{"formula": "CsCaCO₃F", "sg": "P6̄m2, no. 187", "xc": "SCAN+rVV10", "average volume per atom [Å3/atom]": 15.9, "measured": "CsCaCO3F (P-62m): volume = 16.19 Å³/atom (293 K, diffraction)"}
{"formula": "CsVOCl₄", "sg": "C2, no. 5", "xc": "DFT-PBEsol", "remark": "doubtful", "mean high-frequency relative permittivity": 3.380, "long-wavelength refractive index n∞ averaged over polarisation directions": 1.838}
{"formula": "KLiO", "sg": "I4/mmm, no. 139", "xc": "MACE-MPA-0 (machine-learned potential)", "GH [GPa]": 9.31, "aggregate Young's modulus Y (VRH) [GPa]": 24.80, "C11 [GPa]": 35.82, "C12 [GPa]": 20.78, "C13 [GPa]": 15.39, "C33 [GPa]": 46.28}
{"formula": "Sr₃Mg₂Cu₂As₄", "sg": "P3̄m1, no. 164", "xc": "LDA+SOC", "remark": "doubtful: the gap is so narrow that the bands may be inverted", "effective mass of electrons [m0]": 0.61}
{"formula": "LaZnAl", "sg": "Imm2", "case": "-1% biaxial strain in the (001) plane", "xc": "DFT-PBEsol", "remark": "without LO-TO splitting", "highest Γ-point phonon frequency [cm-1]": 276}
{"formula": "ordered HgTeSe₁.₅S₀.₅", "sg": "Cm, no. 8", "case": "+0.75% biaxial strain in the (001) plane", "xc": "HSE06+D3(BJ)", "calculated bandgap energy [eV]": 0.88}
{"formula": "ordered MgS₀.₂₅Se₀.₂₅Te₀.₅", "sg": "P3m1, no. 156", "xc": "OFR2", "average volume per atom [Å3/atom]": 28.1}
{"formula": "RbBi2", "sg": "Fd-3m", "case": "on the lattice of CsBi2", "xc": "DFT-r2SCAN", "remark": "doubtful", "DOS within ~0.2 eV of EF [states/eV per atom]": 0.679}